DFT results

r2SCAN gives TiSe2 [Pbcn] a volume of 22.1 Å³ per atom. Experimentally, TiSe2 (P-3m1) has a volume of 21.80 Å³/atom (diffraction).